Simulation summary

Calculations on ordered Ta0.5Nb0.5 (Pm-3m) with r²SCAN yield an electronic DOS in a window of about ±0.4 eV centered on the Fermi energy of 1.314 states/eV per atom.

Calculations on FeB-type titanium monosilicide (Pnma) with LDA yield an a-axis lattice constant of 6.408 Å, a b of 3.594 Å, a lattice parameter c of 4.929 Å, a theoretical density of 4.445 g/cc, a mean nearest-neighbor separation of 2.450 Å and a minimum atomic pair distance r_min of 2.377 Å. When TiSi (Pnma) is measured, a = 6.55, b = 3.64, c = 4.99 Å (published cell of synthetic TiSi, on the paper's own axes) and the density is 4.21 g/cm³ (X-ray).

Calculations on TaVN2 (P-6) with vdW-DF-cx (remark: doubtful) yield an electronic DOS in a window of about ±0.4 eV centered on the Fermi energy of 0.251 states/eV per atom.

Calculations on rock salt cadmium sulphide(001) (Fm-3m) (t_film = 13.5 Å) with LDA yield a calculated electronic band gap of 0.00 eV. Experimentally, bulk CdS (P63mc) has a band gap of 2.58 eV (at 1.3 K).

With GGA-PBE, we obtain for ScBiO2Te (I4mm) an a-axis lattice constant of 3.866 Å and a lattice parameter c of 12.49 Å.

With revPBE+D3(BJ), we obtain for magnesia a volume per atom of 9.2 Å³ per atom. Experiment gives it a volume of 9.33 Å³/atom (298 K, diffraction).

With LDA, we obtain for Y3Au2 (P4/mbm) a calculated electronic band gap of 0.00 eV.

With GGA-PBEsol, we obtain for Lu4S5O (C2) a volume per atom of 21.1 Å³ per atom.

With GGA-PBE, we obtain for ordered GaSb0.5P0.5 (P-4m2) a bulk elastic modulus of 57 GPa.

Calculations on Cd substituting for Sb in Ti3Sb (Pm-3n) (12.5% Cd) with optB88-vdW (remark: doubtful: the average over energy may be far from the value at the Fermi level itself, and can even change the other way) yield an electronic DOS in a window of about ±0.4 eV centered on the Fermi energy of 1.510 states/eV per atom.

With MACE-MPA-0 (machine-learned potential), we obtain for a neutral Te interstitial in hexagonal GST-147 (36-atom supercell, elemental reference states) an E_form of 1.27 eV.

With PET-OMat-S+D3(BJ) (machine-learned potential), we obtain for K4PtNiH4(110) (P4/mmm) (t_film = 5.7 Å) a surface energy γ of 0.34 J/m^2.

With r²SCAN, we obtain for CeIr2Si2 (P4/nmm) an electronic DOS in a window of about ±0.4 eV centered on the Fermi energy of 0.770 states/eV per atom, a spin polarization around the Fermi energy of 33.59 % and a largest on-site spin moment of 0.521 μ_B.

With r²SCAN, we obtain for Zn replacing Ga (site 1 of 6) in ordered Ga0.75Al0.25N (Cm) (x_Zn = 8.33%) an a-axis lattice constant of 21.39 Å, a b of 3.164 Å, a lattice parameter c of 5.480 Å, an average bond length at the dopant site (4 nearest neighbors) of 1.995 Å and a volumetric strain based on volume per atom of 0.255 %.

With GGA-PBE, we obtain for silicon(111) (H-capped slab of thickness 9.5 Å) a VBM depth below vacuum of 4.84 eV.

With LDA, we obtain for a neutral C vacancy in Ti3C2Si (P63/mmc) (48-atom cell) an electronic DOS in a window of about ±0.4 eV centered on the Fermi energy of 0.345 states/eV per atom.

Calculations on orthorhombic palladium monogermanide(001) (t_film = 9.5 Å) with GGA-PBE yield a surface energy γ of 1.19 J/m^2.

With SCAN, we obtain for Cd2HgS2Te(11-20) (P3m1) (t_film = 4.3 Å) (remark: doubtful: it includes the strain energy of another functional's geometry) a surface energy γ of 0.22 J/m^2.

With r²SCAN, we obtain for PtPdSi2(010) (Pmn2_1) (t_film = 11.1 Å) (remark: doubtful: it includes the strain energy of another functional's geometry) a surface energy γ of 1.65 J/m^2.

With GGA-PBE, we obtain for In2GaP3(100) (I-4m2) (t_film = 4.0 Å) a VBM depth below vacuum of 5.25 eV.

Calculations on Mg4ZnO5 (Immm) with GGA-PBEsol yield a calculated widest band gap in the vicinity of the Fermi level of 3.216 eV and a calculated HOMO-LUMO energy gap ΔEHL of 3.216 eV.

Calculations on GaAl2P3(010) (Imm2) (t_film = 17.4 Å) with MACE-MPA-0+D3(BJ) (machine-learned potential) yield a surface energy γ of 1.11 J/m^2.

Calculations on a neutral Pb-on-Ca antisite in CaPbTi2O6 (P4mm) (40-atom cell) with LDA yield a calculated widest band gap in the vicinity of the Fermi level of 1.836 eV and a calculated HOMO-LUMO energy gap ΔEHL of 1.836 eV.

With GGA-PBE, we obtain for the (010) surface of InGaAlP3 (Cm) (4.0 Å film) an electron affinity of 3.65 eV.

Calculations on CoPtGeSi(100) (P2_1) (t_film = 4.8 Å) with optB86b-vdW yield an electron work function of 4.97 eV.

Calculations on a sheet of Al2BN3 with GGA-PBEsol yield a mean nearest-neighbor separation of 1.578 Å, a thickness d from the bottommost to the topmost atom of 0.000 Å, an a-axis lattice constant of 5.047 Å, an average distance from B to its 3 nearest neighbors of 1.467 Å and an average distance from Al to its 3 nearest neighbors of 1.800 Å.

With PET-OMat-S+D3(BJ) (machine-learned potential), we obtain for a neutral Te vacancy defect (next to 1 Cd and 3 Hg) in Cd3HgSe2Te2 (P3m1) (32-atom supercell, elemental reference states) an E_form of 1.64 eV.

With PET-MAD-S 1.6 (machine-learned potential), we obtain for chalcostibite CuSbS2 (Pnma) an E_f of -0.34 eV/atom. Experimentally, it has a formation enthalpy of -126.9 kJ/mol (powder, 298 K, EMF with a Cu+ solid electrolyte).

Calculations on CsMn2P2 (I4/mmm) with GGA-PBEsol yield a calculated electronic band gap of 0.00 eV.

Calculations on the (110) surface of NbC (F-43m) (6.8 Å film) with GGA-PBE yield a mean nearest-neighbor separation of 2.031 Å, a slab thickness d between the centres of the outermost atoms of 5.136 Å and a minimum atomic pair distance r_min of 2.017 Å.

With WC, we obtain for a neutral Ga vacancy defect in gallium(III) nitride (simulation box of 36 atoms) a total spin moment ms of the cell of 3 μ_B and a largest on-site spin moment of 0.244 μ_B.

Calculations on ordered InP0.5As0.5(100) (Pmn2_1) (t_film = 4.3 Å) with PET-OMat-S (machine-learned potential) yield a surface energy γ of 0.41 J/m^2.